InZrPd2 in Fm-3m, cubic | MACE-MPA-0 (a learned potential that was trained on PBE), at its own relaxed structure and not DFT's | ΔE_f -0.70 eV atom⁻¹
hexagonal HfB2 | revPBE | ΔE_f -0.99 eV atom⁻¹ [lab value: formation enthalpy = -336.6 kJ/mol, or -1.163 eV/atom (hexagonal, 298 K)]
Na2SO3 in P-3 | r2SCAN+rVV10 | ΔE_f -1.85 eV atom⁻¹ [lab value: formation enthalpy = -260.6 kcal/mol (hexagonal)]
γ-CuBr in F-43m, cubic | r2SCAN-L | ΔE_f -0.28 eV atom⁻¹ [lab value: formation enthalpy = -25 kcal/mol (298 K)]
Mn2BaAs2 in I4/mmm, tetragonal | PBE+D3 | ΔE_f -0.67 eV atom⁻¹
Pt2Ce in Fd-3m, cubic | DFT-HSE06 | ΔE_f -1.23 eV atom⁻¹
Ta2K3AsS11 in Cc, monoclinic | optB86b-vdW | ΔE_f -0.91 eV atom⁻¹
α-GeTe in R3m | optB88-vdW | ΔE_f -0.11 eV atom⁻¹ [lab value: formation enthalpy = -7.8 kcal/mol (298 K)]
Pr2Te4O11 in C2/c, monoclinic | r2SCAN+D3 | ΔE_f -1.99 eV atom⁻¹
Ru2Si3 in Pbcn, orthorhombic | vdW-DF-cx | ΔE_f -0.64 eV atom⁻¹
Co3V in P6_3/mmc, hexagonal | BEEF-vdW | ΔE_f -0.12 eV atom⁻¹
Ba2YTaO6 in Fm-3m | DFT-PBEsol | ΔE_f -3.26 eV atom⁻¹
YAg2 in I4/mmm | revPBE+D3 | ΔE_f -0.31 eV atom⁻¹ [lab value: formation enthalpy = -79.8 kJ/mol (high-temperature direct synthesis calorimetry)]
Mo10K3O30 in C2/m, monoclinic | optB88-vdW | ΔE_f -2.24 eV atom⁻¹
shandite Sn2Co3S2 | HSEsol | ΔE_f -0.34 eV atom⁻¹
L12 SnPd3 in Pm-3m, cubic | B3LYP | ΔE_f -0.52 eV atom⁻¹
cubic TlI | r2SCAN+rVV10 | ΔE_f -0.71 eV atom⁻¹ [lab value: TlI (Cmcm): formation enthalpy = -123.8 kJ/mol (298 K)]
β-CdTeO3 | PBE+D3 | ΔE_f -1.13 eV atom⁻¹ [lab value: CdTeO3 (phase not stated): formation enthalpy = -645.6 kJ/mol (crystalline)]
rutile ZnF2 in P4_2/mnm, tetragonal | PBE+D3 | ΔE_f -2.28 eV atom⁻¹ [lab value: formation enthalpy = -764.4 kJ/mol, or -2.641 eV/atom (298 K, fluorine bomb calorimetry)]
Fe2Se3O9 in P6_3/m, hexagonal | revTPSS | ΔE_f -0.89 eV atom⁻¹ [lab value: Fe2Se3O9 (phase not stated): formation enthalpy = -1706.2 kJ/mol, or -1.2631 eV/atom (298 K)]
TiCo2Si in Fm-3m, cubic | DFT-r2SCAN | ΔE_f -0.69 eV atom⁻¹ [lab value: formation enthalpy = -245 kJ/mol (give or take 0.018, at 298 K, by direct synthesis calorimetry)]
monoclinic NiP2 in C2/c | r2SCAN0 | ΔE_f -0.48 eV atom⁻¹ [lab value: formation enthalpy = -30.9 kcal/mol, or -0.447 eV/atom (298 K)]
Ba4NaSb3O12 in Im-3m, cubic | DFT (LDA) | ΔE_f -2.47 eV atom⁻¹
Fe2SiO4 in Pnma | PBE+D3 (remark: D3 may have made this false) | ΔE_f -1.72 eV atom⁻¹ [lab value: formation enthalpy = -1479.4 kJ/mol (298.15 K)]
Zr2Nd2O7 in Fd-3m, cubic | revPBE+D3 | ΔE_f -3.40 eV atom⁻¹ [lab value: formation enthalpy = -4122 kJ/mol (298 K)]
Ga3Nb5 in I4/mcm, tetragonal | rVV10 | ΔE_f -0.30 eV atom⁻¹ [lab value: formation enthalpy = -212 kJ/mol (powder, high-temperature direct synthesis calorimetry)]
DyCuGe in P63mc | DFT-HSE06 | ΔE_f -0.78 eV atom⁻¹
filled skutterudite Ru4LaSb12 | DFT-PBEsol | ΔE_f -0.37 eV atom⁻¹
Cu2CsI3 in Cmcm, orthorhombic | BEEF-vdW | ΔE_f -0.66 eV atom⁻¹
B20 CrSi | r2SCAN0 | ΔE_f 0.11 eV atom⁻¹ [lab value: formation enthalpy = -0.325 eV/atom (298 K)]
NaCl-type ThS | r2SCAN+rVV10, corrected for spin-orbit coupling | ΔE_f -2.06 eV atom⁻¹ [lab value: formation enthalpy = -94.5 kcal/mol (single crystal, 298 K)]
Li3N in P6/mmm | HSE06+D3 | ΔE_f -0.51 eV atom⁻¹ [lab value: formation enthalpy = -165 kJ/mol (298 K, Kubaschewski thermochemical tables)]